Computed values

[Stillinger-Weber (force field)] Hg8S5Se3 (P3m1): compression modulus = 62 GPa
[PET-OMat-S (machine-learned potential)] ZnGa6SiN8 (P-42m): compression modulus = 169 GPa
[PET-MAD-S 1.6 (machine-learned potential)] K2NiF4-type Rb2MgF4 (I4/mmm): compression modulus = 46 GPa
[PET-OMat-S (machine-learned potential)] CoNi3GeSi (P3m1): compression modulus = 196 GPa
[PET-OMat-S (machine-learned potential)] hexagonal RuZrVN₃ (No. 174): compression modulus = 234 GPa
[PET-OMAD-S+D3(BJ) (machine-learned potential)] wurtzite CdS (P63mc): compression modulus = 65 GPa; vs experiment: bulk modulus 60.7 GPa (greenockite, single crystal, 298 K, adiabatic, constant electric field)
[GGA-PBE] cubic platinum dialuminide (No. 225), on the lattice of PtIn2: compression modulus = 29 GPa
[PET-OMAD-S+D3(BJ) (machine-learned potential)] InTe (C2/m) (remark: doubtful: it relaxed to a cell whose proportions differ from the given one's by over 8%): compression modulus = 53 GPa; vs experiment: InTe (I4/mcm): bulk modulus 28.7 GPa (high-pressure diffraction)
[WC] rock-salt lanthanum monosulfide: compression modulus = 91 GPa; vs experiment: bulk modulus 83 GPa (fcc)
[MACE-MPA-0 (machine-learned potential)] orthorhombic WVO₅ (No. 31): compression modulus = 132 GPa
[rigid-ion Morse (force field)] monoclinic Zn₃CaO₄ (No. 6): compression modulus = 119 GPa
[SevenNet-0 (machine-learned potential)] orthorhombic CuAgLi (No. 74): compression modulus = 68 GPa